According to DFT-PBE, the (0 1 0) Sc4AlInN6 surface in No. 65 (d_slab = 20.2 Å) has a calculated electronic band gap of 0.4 eV.
At the DFT-PBEsol level, the (001) surface of monoclinic GaAlO3 in C2/m (22.2 Å film) shows a calculated electronic band gap of 1.9 eV. Measurements on GaAlO3 (alloy, R-3c) find a band gap of 6.45 eV (film, XPS energy-loss onset).
According to optB88-vdW, Janus PtSSe in No. 156 (remark: doubtful: it relaxed to a cell whose proportions differ from the given one's by over 8%) has a calculated electronic band gap of 0.0 eV.
At the DFT-PBE level, the (100) surface of Ti2Mo3 in C2/m (12.7 Å film) shows a calculated electronic band gap of 0.0 eV.